DFT results

r2SCAN+U+rVV10 predicts that rhombohedral Ni2Ca3O6 (R-3c, #167) has an average volume per atom of 11.1 Å³ per atom. r2SCAN gives orthorhombic TiO (Pmmn, #59) an average volume per atom of 10.7 Å³ per atom. Measurements on TiO (Fm-3m) find a volume of 9.89 Å³/atom (diffraction). r2SCAN predicts that hexagonal Ti2SiB2 (P-6m2, #187) has an average volume per atom of 11.3 Å³ per atom. r2SCAN gives CuScS2 (P3m1) an average volume per atom of 18.1 Å³ per atom. In the lab, it shows a volume of 18.40 Å³/atom (diffraction). r2SCAN gives orthorhombic ScYSeS2 (Pnma, #62) an average volume per atom of 22.6 Å³ per atom. r2SCAN gives orthorhombic Os2ThP2 (Pnma, #62) an average volume per atom of 16.6 Å³ per atom. r2SCAN predicts that monoclinic Mo6WTi30N39 (C2/m, #12) has an average volume per atom of 9.8 Å³ per atom. r2SCAN predicts that monoclinic RhSm3Te2 (C2/m, #12) has an average volume per atom of 29.2 Å³ per atom. r2SCAN predicts that tetragonal Ti2MgCON (P4/nmm, #129) has an average volume per atom of 9.7 Å³ per atom. r2SCAN+rVV10 predicts that tetragonal CdAgLiSiO4 (I-4, #82) has an average volume per atom of 12.2 Å³ per atom. r2SCAN+rVV10 predicts that tetragonal MgK2SiTe2Se2 (P-421m, #113) has an average volume per atom of 29.2 Å³ per atom. r2SCAN predicts that orthorhombic HfAl3ScY2CaO12 (Ibca, #73) has an average volume per atom of 11.9 Å³ per atom.